Simulation summary

ErBi3O6 [R-3] / r2SCAN (remark: 4f levels left out) / calculated bandgap energy 2.82 eV
CaBi2Te4 [R-3m] / HSE06 / calculated bandgap energy 1.24 eV
TiIr3O8 [Immm] / r2SCAN / calculated bandgap energy 0.00 eV
MgCdTeSe [R3m] / an optimally tuned hybrid with spin-orbit coupling / calculated bandgap energy 2.07 eV
CuIn2S3I [Cm] / an optimally tuned hybrid with spin-orbit coupling / calculated bandgap energy 1.86 eV
CuIn3Sb2Te2 [P-4m2] / HSE06 / calculated bandgap energy 0.49 eV
Li2SnTeO6 [P-31c] / HSE06 / calculated bandgap energy 4.57 eV [observed: Li2SnTeO6 (Pnn2): band gap 4.0 eV]
Cu3InTe4 [P-4m2] / HSE06 / calculated bandgap energy 0.00 eV
Ba3ZnO4 [Pnma] / HSE06 / calculated bandgap energy 4.35 eV
BiIn7Si8O28 [C2] / r2SCANh / calculated bandgap energy 4.08 eV
Ti3Sn2O10 [P-421m] / HSE06 / calculated bandgap energy 3.54 eV
Zr2TcAl [P4/mmm] / r2SCAN / calculated bandgap energy 0.00 eV